Simulation summary

| Compound | Symmetry | Case | Theory | Remark | Result | measured |
|---|---|---|---|---|---|---|
| VMoSeTe3 | P3m1, No. 156 | - | GGA-PBE | - | net magnetization 0.15 μB/atom | - |
| HfTi2SrO6 | R32, No. 155 | - | SevenNet-l3i5 (machine-learned potential) | - | atomic volume 11.8 Å3/atom | - |
| Hg2PI | R3m, No. 160 | - | GGA-PBEsol | - | atomic volume 31.3 Å3/atom | - |
| AuPt | P-6m2, No. 187 | - | GGA-PBEsol | - | atomic volume 15.9 Å3/atom | - |
| PbAl2TiO6 | P-3m1 | - | vdW-DF-cx | - | DOS within ~0.2 eV of EF 0.359 states/eV per atom | - |
| iron(II) oxide | Fm-3m, No. 225 | started as I4/mmm | GGA-PBE | doubtful: it includes the strain energy of another functional's geometry | ΔE relative to the B1 phase 0.02 meV per atom | - |
| CoTiGe | P-62m, No. 189 | - | GGA-PBEsol | - | DOS within ~0.2 eV of EF 0.812 states/eV per atom; spin polarization around the Fermi energy 5.89 %; highest spin magnetic moment among all atomic sites 0.130 Bohr magnetons | - |
| ordered Cd0.5Hg0.5Te0.875Se0.125 | P3m1, No. 156 | +1.6% biaxial strain in the (10-10) plane | GGA-PBEsol | - | cell parameter along the c axis 7.596 Å; theoretical density 6.750 g/cc; mean nearest-neighbor separation 2.775 Å; shortest Se–neighbor distance in the first coordination shell 2.679 Å; longest Se–X distance (X = first-shell neighbor) 2.705 Å; perpendicular strain ε⊥ along the (10-10) normal -1.687 % | - |
| zirconium silicon sulfide | P4/nmm, No. 129 | +0.5% biaxial strain in the (001) plane | MACE-MPA-0 (machine-learned potential) | - | atomic volume 16.9 Å3/atom | unstrained ZrSiS (P4/nmm): volume 16.86 Å³/atom (diffraction) |
| ordered Si0.5Sn0.5 | I-4m2, No. 119 | - | PET-OMAD-S (machine-learned potential) | - | ΔEf 0.27 eV atom⁻¹ | - |
| hafnium diselenide | - | ultrathin sheet, +1.6% uniaxial strain in its plane, at right angles to a shortest lattice vector | LDA | - | total energy per atom referenced to zero strain 2.134 meV per atom; σ2D (uniaxial, tensile positive) 1.137 N/m | - |
| ordered CuIn0.5Ga0.5O2 | C2/m, No. 12 | - | AM05 | doubtful | harmonic average of the effective mass of holes over crystal directions 2.806 m₀ | - |
| Ga2PdPt | P4/mmm, No. 123 | - | PET-OMat-S (machine-learned potential) | - | C44 37.16 GPa; νH 0.426 | - |
| MnCaS2 | I41/amd, No. 141 | - | r²SCAN | doubtful | harmonic average of the effective mass of holes over crystal directions 0.670 m₀ | - |
| double perovskite AgRb2SbBr6 | - | on the lattice of K2AgSbBr6 | GGA-PBEsol | - | conduction-band effective mass 0.26 m₀ | - |
| Ni3Hf2Si4 | Cmce, No. 64 | +2% biaxial strain in the (001) plane | GGA-PBE | - | longest Si–X distance (X = first-shell neighbor) 2.849 Å; perpendicular strain ε⊥ along the (001) normal -1.369 % | - |
| rock-salt yttrium monosulfide | Fm-3m, No. 225 | - | GGA-PBEsol | - | DOS within ~0.2 eV of EF 0.436 states/eV per atom; Fermi-surface average of vF 9.033 10⁵ m/s; G_VRH 50.38 GPa; polycrystalline Young's modulus (Hill) 130.3 GPa; C11 266.1 GPa; C12 24.56 GPa | shear modulus 48.88 GPa (single crystal, isotropic average of ultrasonic single-crystal elastic constants), Young's modulus 125.5 GPa (single crystal, isotropic average of ultrasonic single-crystal elastic constants), C11 250 GPa, C12 20 GPa |
| ordered Si0.25Ge0.75 | P-4m2, No. 115 | -2% biaxial strain in the (001) plane | revPBE | doubtful: it includes the strain energy of another functional's geometry | total energy per atom referenced to zero strain 22.37 meV per atom | - |
| Hf3ZrSe8 | Amm2 | -0.5% biaxial strain in the (001) plane | GGA-PBEsol | - | total energy per atom referenced to zero strain 0.764 meV per atom; average in-plane stress (σxx + σyy)/2 (tensile > 0) -1.061 GPa | - |
| NbFeLiO4 | Imma, No. 74 | +3% shear strain between [100] and [010] | PET-OMat-S (machine-learned potential) | - | total energy per atom referenced to zero strain 0.384 meV per atom; tangential stress 0.571 GPa | - |
| ordered Sc0.5In0.25Al0.25N | P2/m, No. 10 | -3% biaxial strain in the (010) plane | GGA-PBE | - | atomic volume 10.7 Å3/atom | - |
| MnCrTl2Cl6 | P4/mmm, No. 123 | - | SCAN | - | net magnetization 0.90 μB/atom | - |
| LiRu3Si2 | P6/mmm | - | PW91 | - | net magnetization 0.15 μB/atom | - |
| calcite-type zinc carbonate | - | - | GGA-PBEsol | - | atomic volume 9.3 Å3/atom | volume 9.39 Å³/atom (diffraction) |
| WTiSi2 | Pmc21 | +0.75% uniaxial strain along [010] | BLYP | - | DOS within ~0.2 eV of EF 0.723 states/eV per atom | - |
| wurtzite MgO | P63mc | at 6 GPa | SCAN | - | conduction-band effective mass 0.38 m₀ | - |
| Al2CuNi | P2/m, No. 10 | -1% biaxial strain in the (001) plane | GGA-PBEsol | - | DOS within ~0.2 eV of EF 0.353 states/eV per atom; Fermi-surface average of vF 6.817 10⁵ m/s; total energy per atom referenced to zero strain 2.542 meV per atom; average in-plane stress (σxx + σyy)/2 (tensile > 0) -3.191 GPa | - |
| GaAl2N3 | P3m1 | -2% biaxial strain in the (0001) plane | GLLB-SC | - | conduction-band effective mass 0.32 m₀ | - |
| PdNiSi4 | R-3m | - | PET-OMat-S (machine-learned potential) | doubtful: it relaxed to a cell whose proportions differ from the given one's by over 8% | lowest zone-center optical phonon frequency (negative if imaginary) 60.16 cm^-1 | - |
| Ti5RuAlC3 | R3m | - | MACE-MPA-0 (machine-learned potential) | - | C44 61.98 GPa; νH 0.286; aggregate compressional wave velocity VP 7.389 km/s; speed of sound (shear waves, polycrystal) 4.046 km/s; Debye temperature ΘD from the average sound velocity 575.9 K | - |
| BiCrSrCdSe6 | F-43m, No. 216 | - | GGA-PBE | - | atomic volume 28.4 Å3/atom | - |
| NaLi2CuTiSe4 | P-42m | - | GLLB-SC | doubtful | harmonic average of the effective mass of holes over crystal directions 1.417 m₀ | - |